{"formula": "gamma-copper(I) bromide", "sg": "F-43m, No. 216", "case": "uniaxial strain ε = -1% along [111]", "measured": "unstrained CuBr (cubic, F-43m): band gap = 2.94 eV (300 K, direct)", "xc": "PBEsol", "theoretical Eg (direct) [eV]": 0.420}
{"formula": "ordered W0.25Mo0.75", "sg": "P2/m, No. 10", "case": "+3% biaxial strain parallel to (001)", "xc": "PBEsol", "density of states within about 0.2 eV of the Fermi energy [states/eV per atom]": 0.586, "elastic strain energy [meV/atom]": 38.00, "average in-plane stress (tensile positive) [GPa]": 12.94}
{"formula": "FeReS4", "sg": "P2/m", "xc": "PBEsol", "average distance from the Fe site to its 6 nearest neighbors [angstrom]": 2.224}
{"formula": "ordered Sn0.25Si0.25Ge0.5", "sg": "I-42d, No. 122", "case": "-1% biaxial strain parallel to (001)", "xc": "PET-MAD-S 1.6 (machine-learned potential)", "frequency of the lowest Γ-point optical mode (negative values denote imaginary frequencies) [cm-1]": 71.31}
{"formula": "BiSb3Se6", "case": "sheet", "xc": "revPBE", "remark": "doubtful", "EA [eV]": 3.8}
{"formula": "HfWO5", "sg": "Pmma", "case": "at 2.5 GPa", "xc": "PET-MAD-S 1.6 (machine-learned potential)", "frequency of the lowest Γ-point optical mode (negative values denote imaginary frequencies) [cm-1]": -243.1}
{"formula": "ZrNbSi2 (zirconium niobium silicide)", "sg": "Pmmm, No. 47", "case": "P = 10 GPa", "xc": "PBEsol", "volume per atom [Å³/atom]": 15}
{"formula": "In4NAs3", "sg": "Amm2, No. 38", "case": "constrained to the In4NP3 lattice", "xc": "LDA", "mean nearest-neighbor separation [angstrom]": 2.332, "average distance from the As site to its 4 nearest neighbors [angstrom]": 2.528}
{"formula": "cubic barium stannate", "sg": "Pm-3m, No. 221", "case": "uniaxial strain ε = -0.5% along [001]", "xc": "PBEsol", "remark": "doubtful", "hole conductivity effective mass (directional harmonic mean) [m0]": 0.968}
{"formula": "LiInBiCl", "sg": "P-6m2", "xc": "r2SCAN", "average band velocity magnitude at EF [10⁵ m/s]": 3.317}
{"formula": "ordered GeS0.375Se0.5Te0.125", "sg": "Pm, No. 6", "case": "+4.5% [001]/[010] shear strain", "xc": "rev-vdW-DF2", "hole conductivity effective mass (directional harmonic mean) [m0]": 0.487, "elastic strain energy [meV/atom]": 1.839, "shear stress [GPa]": 0.556}
{"formula": "Pb3SnO4 (lead tin oxide)", "sg": "Pm, No. 6", "case": "-1% biaxial strain parallel to (001)", "xc": "rev-vdW-DF2", "remark": "doubtful: the k-points may have missed a band edge, or a crossing of bands", "electron band mass [m0]": 0.48}
{"formula": "La2PbSnO6 (lanthanum lead tin oxide)", "sg": "I4/m, No. 87", "xc": "PBE", "heat of formation [eV atom⁻¹]": -2.2}
{"formula": "Tl2Ag2SnS4 (thallium silver tin sulfide)", "sg": "Ibam, No. 72", "xc": "MACE-MPA-0 (machine-learned potential)", "heat of formation [eV atom⁻¹]": -0.3}
{"formula": "K3ScI6", "sg": "Fm-3m", "xc": "PBE", "crystallographic density Dx [g/cm³]": 3.170, "mean nearest-neighbor separation [angstrom]": 3.237, "cell length a [angstrom]": 12.46, "average distance from the Sc site to its 6 nearest neighbors [angstrom]": 2.886}
{"formula": "TiTaRuCo5", "sg": "Pmm2", "xc": "PBEsol", "density of states within about 0.2 eV of the Fermi energy [states/eV per atom]": 1.157}
{"formula": "nickel(II) sulfide (NiS)", "sg": "P42/mmc, No. 131", "case": "constrained to the PtS lattice", "measured": "unstrained NiS (NiAs type, P63/mmc): bulk modulus = 156 GPa (isothermal, powder XRD)", "xc": "PET-OMat-S (machine-learned potential)", "bulk modulus K [GPa]": 42}
{"formula": "manganese diboride (MnB2)", "sg": "P6/mmm, No. 191", "case": "-3.6% biaxial strain parallel to (11-20)", "xc": "PBE", "remark": "not the ground state", "εzz (z normal to the (11-20) plane) [%]": 1.792}
{"formula": "In6Cr2SnO8 (indium chromium tin oxide)", "sg": "Immm, No. 71", "xc": "PBE+U", "largest local magnetic moment (spin contribution) [μ_B]": 3.710}
{"formula": "TaVO5 (tantalum vanadium oxide)", "sg": "P21/m, No. 11", "xc": "LDA", "theoretical Eg (direct) [eV]": 1.567}
{"formula": "TiV2NbO8 (titanium vanadium niobium oxide)", "sg": "Cmmm, No. 65", "case": "uniaxial strain ε = -1% along [100]", "xc": "PBE", "density of states within about 0.4 eV of the Fermi energy [states/eV per atom]": 0.452, "DOS spin polarization near EF [%]": 92.28, "largest local magnetic moment (spin contribution) [μ_B]": 1.353, "elastic strain energy [meV/atom]": 1.537, "uniaxial stress (tension positive) [GPa]": -4.334}
{"formula": "HfZr2SiO8", "sg": "C2/m, No. 12", "case": "uniaxial strain ε = -2% along [100]", "xc": "MS2", "electron band mass [m0]": 0.69}
{"formula": "4H diamond (carbon)", "case": "uniaxial strain ε = -0.8% along [0001]", "measured": "unstrained C (Fd-3m): static permittivity = 5.7 (roughly)", "xc": "PBEsol", "static k value": 6}
{"formula": "LaFe4B4 (lanthanum iron boride)", "sg": "P42/n, No. 86", "xc": "PBE", "magnetization M [μB per atom]": 0.0}
{"formula": "HfZrO4", "sg": "R-3m", "xc": "r2SCAN", "volume per atom [Å³/atom]": 11}
{"formula": "Ge3Br2I4", "sg": "P-3m1", "case": "+2% biaxial strain in the (0001) plane", "xc": "LDA", "theoretical Eg (direct) [eV]": 1.129}
{"formula": "Pt6Ge2Si", "sg": "P-6, No. 174", "case": "-2.4% biaxial strain parallel to (11-20)", "xc": "r2SCAN+SOC", "density of states within about 0.2 eV of the Fermi energy [states/eV per atom]": 0.191}
{"formula": "ordered LiCl0.5I0.5", "sg": "R-3m, No. 166", "xc": "r2SCAN+D4", "theoretical Eg (direct) [eV]": 4.101}
{"formula": "AlBN2", "sg": "Pmma, No. 51", "xc": "rev-vdW-DF2", "volume per atom [Å³/atom]": 12}
{"formula": "Rb4CrS4 (rubidium chromium sulfide)", "sg": "P-43m, No. 215", "xc": "PET-OMat-S (machine-learned potential)", "bulk modulus K [GPa]": 12}
{"formula": "Hf3TiN4", "sg": "Cmmm", "case": "-2% biaxial strain in the (100) plane", "xc": "r2SCAN", "volume per atom [Å³/atom]": 11}
{"formula": "Li8O3S", "sg": "P-42m", "xc": "MACE-MPA-0 (machine-learned potential)", "remark": "without LO-TO splitting", "ω_max(Γ) [cm-1]": 764}